DFT results

With PBE, we obtain for gamma-Si3N4 (#227) (remark: doubtful) an E − E(P31c) of 147.0 meV per atom.

When Ge (Fd-3m) is measured, the volume is 22.63 Å³/atom (diffraction). Calculations on hexagonal-diamond Ge with PBEsol yield a mean atomic volume of 22.8 Å³ per atom.

Calculations on AuSbSSe (Amm2) with PBEsol yield a mean atomic volume of 21.2 Å³ per atom.

Calculations on ordered Si0.25Ge0.75O2 (#71) (-2% biaxial strain in the (001) plane) with GLLB-SC yield an electron band mass of 0.34 m_e.

With PBE, we obtain for GaAlNAs (R3m) (on the lattice of GaAlNP) a nearest-neighbor distance averaged over all atoms of 2.080 angstrom and an As-site bond distance averaged over the first neighbor shell of 1.965 angstrom.

With LDA, we obtain for In2ScAl2N5 (#160) (on the lattice of In2GaAl2N5) a theoretical band-gap energy of 1.36 eV.

Calculations on HfSiC2 (#186) with PBE yield an elastic stiffness constant C13 of 115.8 GPa, an elastic stiffness constant C33 of 262.3 GPa, an elastic stiffness constant C44 of 31.34 GPa, a Poisson's ratio (Hill) of 0.343, a polycrystalline longitudinal sound velocity of 5.763 km s⁻¹ and a transverse sound velocity v_t of the polycrystalline aggregate of 2.819 km s⁻¹.

As measured, unstrained MgCu2 (Fd-3m) has a band gap of 0 eV (a metal, no gap). Calculations on MgCu2 (#139) (+1.5% uniaxial strain along [100]) with r2SCAN+rVV10 yield a theoretical band-gap energy of 0.00 eV.